Computed values

Formula	Symmetry	Method	Remark	E_form [eV atom⁻¹]	experiment
AgF4Sr	I4/mcm, no. 140	LDA	doubtful: it includes the strain energy of another functional's geometry	-2.82	-
CoW	Pmma, no. 51	HSE	-	0.51	-
ordered Hf0.5Zr0.5GeAs	P4mm, no. 99	GGA-PBEsol	-	-0.77	-
YIn2AlN4	Cmmm	GGA-PBEsol	-	-0.64	-
Ni3RhSi8	Pm-3m, no. 221	LDA	doubtful: it includes the strain energy of another functional's geometry	-0.49	-
Y2Zn	I4/mcm	MACE-MPA-0 (machine-learned potential)	-	-0.20	-
HgIn2SeTe3	P1, no. 1	HSE	-	-0.46	-
ferroelectric lithium metaniobate	R3c, no. 161	HSE	-	-2.72	formation enthalpy = -1338 kJ/mol
ZrMo3B4	Pmm2	GAM	doubtful: it includes the strain energy of another functional's geometry	-0.78	-
BiNbTa4	Amm2, no. 38	SevenNet-l3i5 (machine-learned potential)	doubtful: it relaxed to a cell whose proportions differ from the given one's by over 8%	0.22	-
chalcopyrite lithium gallium diselenide	-	SOGGA	doubtful: it includes the strain energy of another functional's geometry	-0.84	-
ordered AuTe0.5Se0.25S0.25	Cm, no. 8	GGA-PBEsol	-	0.07	-
Sr4SSe3	Cmmm	PET-OMat-S (machine-learned potential)	-	-2.08	-
MgY2O4	Cmcm	r²SCAN	-	-3.36	-
AsFMgO4Sr	C2/c, no. 15	PBEsol+D3	doubtful: it includes the strain energy of another functional's geometry	-2.66	-
lanthanum oxysulphide	Pnnm, no. 58	BLYP	doubtful: it includes the strain energy of another functional's geometry	-3.17	La2O2S (P-3m1): formation enthalpy = -1724 kJ/mol, or -3.573 eV/atom (powder, average of compiled experimental values)
NSnSr	P4/nmm, no. 129	optB88-vdW	-	-0.60	-
ordered In0.5Ga0.5As	P4/nmm, no. 129	LDA	doubtful: it includes the strain energy of another functional's geometry	0.00	-
N2ScTa	P6_3/mmc, no. 194	LDA	-	-2.10	-
C3GeSn4	I-42m, no. 121	GGA-PBEsol	-	0.73	-
Al4CoIr2Ni	Cmmm, no. 65	MACE-MPA-0 (machine-learned potential)	-	-0.78	-
Al3As7Ga3In	R3m, no. 160	r²SCAN	-	-0.51	-
NiPd2Sc6Zn3	Cmmm, no. 65	r²SCAN	-	-0.60	-
InBNP	P3m1	HSE	-	-0.18	-